Simulation summary

Calculations on RuNiSi in F-43m with PBE yield a volume per atom of 14 Å3/atom.

With r²SCAN, we obtain for ScAl₃O₆ in No. 146 (under uniaxial strain of +3.6% in the [0001] direction) a volume per atom of 9 Å3/atom.

With PBEsol, we obtain for Hf2Zr2SnS10 in R-3m a volume per atom of 20 Å3/atom.

Calculations on Ga4Al3P7 in R3m (+2% biaxial strain in the (0001) plane) with GFN1-xTB (tight binding) yield a volume per atom of 23 Å3/atom.

With PBEsol, we obtain for ordered HfGe₀.₅Si₀.₅O₄ in No. 119 a volume per atom of 11 Å3/atom.

With PBE, we obtain for TiMo in No. 65 (under uniaxial strain of -0.5% in the [010] direction) a volume per atom of 16 Å3/atom.

With AM05, we obtain for mercury(II) telluride in No. 216 a volume per atom of 35 Å3/atom. As measured, HgTe (F-43m) has a volume of 33.70 Å³/atom (diffraction).

Calculations on Sn3GeO4 in Cm with LDA yield a volume per atom of 16 Å3/atom.

Calculations on GeSi11 in P-4m2 (+1.2% biaxial strain in the (001) plane) with revPBE yield a volume per atom of 21 Å3/atom.

With PET-OMAD-S+D3(BJ) (machine-learned potential), we obtain for indium metaphosphate in No. 9 a volume per atom of 13 Å3/atom. In experiments on it, the volume is 13.12 Å³/atom (diffraction).

With LDA, we obtain for MgSn₂Cd₂S₅ in No. 44 (biaxial ε_∥ = -0.8%, (010) plane) a volume per atom of 20 Å3/atom.

Calculations on ordered Si₀.₅Ge₀.₅ in No. 156 with revTPSS yield a volume per atom of 22 Å3/atom.